DFT results

| Formula | Symmetry | Case | Functional | Remark | Result | expt. |
|---|---|---|---|---|---|---|
| TaNbO5 | P21/m | (010)-oriented surface, film thickness 3.8 Å | PBEsol | - | VBM depth below vacuum 6.8 eV | - |
| BaAg2As2 | I4/mmm | - | PBE | - | mean atomic volume 24 Å³ per atom | volume 23.02 Å³/atom (295 K, diffraction) |
| Li4CdP2 | R-3m | (11-20)-oriented surface, film thickness 10.9 Å | BLYP | - | electron affinity χ 2.7 eV | - |
| cotunnite-type BaH2 | - | (100)-oriented surface, film thickness 16.6 Å | PBEsol | - | surface energy 0.4 J/m^2 | - |
| MnGeCl6 | R3 | free-standing 2D crystal, 2L | rev-vdW-DF2 | - | magnetization M 0.6 Bohr magnetons per atom | - |
| In2GaAlO6 | P-6m2 | point defect V(O)[0] (next to 3 Al), pure-element reservoirs, 30-atom supercell | PBE | - | ΔE_f 6.0 eV | - |
| CaPd2As2 | I4/mmm | - | PBEsol | - | E_f -0.7 eV/atom | - |
| Rb2AgInBr3Cl3 | Fmm2 | - | PBEsol | doubtful | hole conductivity effective mass (directional harmonic mean) 0.472 m₀ | - |
| GaIn3O6 | R3 | - | LDA | - | computed largest spacing between adjacent energy levels near the Fermi level 1.349 eV; computed HOMO-LUMO gap 1.349 eV | - |
| Mg4Ni3 | C2/m | - | MACE-MPA-0 (machine-learned potential) | - | E_f -0.1 eV/atom | - |
| Ga5P2As3 | Cm | Si substituting for As (site 2 of 3), 1 in 9 | PBE | - | lattice constant a 6.908 angstrom; unit-cell parameter b 3.991 angstrom; lattice parameter c 16.44 angstrom; mean distance between the dopant and its 4 nearest neighbours 2.395 angstrom; ΔV_atom/V_atom -0.422 % | - |
| SiC | Cm | N substituting for C (next to 2 C and 2 Si), 1 in 15 | PBEsol+D3(BJ) | doubtful: it includes the strain energy of another functional's geometry | substitution energy E_sub -1.1 eV | - |
| CsSbO3 | Pm-3m | W substituting for Sb, 1 in 8 | r²SCAN | - | lattice constant a 4.150 angstrom; mean distance between the dopant and its 6 nearest neighbours 1.967 angstrom | - |
| Ca2Mg4As3N | Cm | - | PBE | - | bulk modulus K 48 GPa | - |
| MgZnSiO4 | Imma | point defect O(i)[0], pure-element reservoirs, 28-atom supercell | MACE-MPA-0+D3(BJ) (machine-learned potential) | - | ΔE_f 1.5 eV | - |
| MgZnO2 | Cm | point defect Sn(Zn) (site 2 of 3), 1 out of 6 | PBE | - | computed largest spacing between adjacent energy levels near the Fermi level 1.007 eV; computed HOMO-LUMO gap 1.007 eV | MgZnO2 (alloy, P63mc): band gap 4.5 eV (film) |
| FeCoPd2 | Pmmm | (110)-oriented surface, film thickness 4.4 Å | PBE | - | work function φ 4.9 eV | - |
| Ga3AlAs4 | Cm | (010)-oriented surface, film thickness 6.1 Å | PET-MAD-S 1.6 (machine-learned potential) | - | surface energy 0.8 J/m^2 | - |
| SrS | - | film, in (001) orientation,, approx. thickness 9 Å, Pb instead of the outermost Sr | PBE+D3(BJ) | - | electron affinity χ 3.3 eV | - |
| AuCuSb2 | P-3m1 | - | PBE | - | lattice constant a 4.356 angstrom; lattice parameter c 5.354 angstrom; theoretical density 9.515 g/cm3; mean nearest-neighbor separation 2.734 angstrom; minimum interatomic distance 2.677 angstrom | - |
| BaSi | Cmcm | (001)-oriented surface, film thickness 8.3 Å | PBE | - | work function φ 2.5 eV | - |
| Cd2SnSSe2 | P3m1 | - | PW91 | doubtful | near-Fermi-level density of states (DOS, window half-width ≈ 0.4 eV) 0.084 states/eV per atom | - |
| HfZrO4 | Pmmn | (100)-oriented surface, film thickness 7.1 Å | LDA | - | VBM depth below vacuum 6.0 eV | - |
| Hg2STe | R3m | (11-20)-oriented surface, film thickness 8.7 Å | LDA | - | mean nearest-neighbor separation 2.540 angstrom; distance between the top and bottom atomic planes of the slab 7.444 angstrom; minimum interatomic distance 2.470 angstrom | - |